Calculated properties

1. ordered ZnS0.5Se0.5 [#160], uniaxial strain ε = +1.6% along [0001]: GGA-PBEsol atomic volume 21 Å³/atom
2. Ag5CuSn2 [Pmm2]: rSCAN electronic density of states near the Fermi level (within about 0.2 eV) 0.272 states/eV per atom
3. LaRbS2 [#166], uniaxial strain ε = -0.8% along [0001]: r2SCAN meta-GGA theoretical VBM–CBM gap 2.9 eV [measured: LaRbS2 (R-3m): optical gap 3.84 eV (at room temperature, from photoluminescence excitation spectra, on an Eu-doped single crystal)]
4. ordered Sc0.5Ga0.5N [#166], +1% biaxial strain parallel to (0001), zero out-of-plane strain: GGA-PBEsol E(ε) − E(0) 3.546 meV per atom, average in-plane stress (tensile positive) 5.407 GPa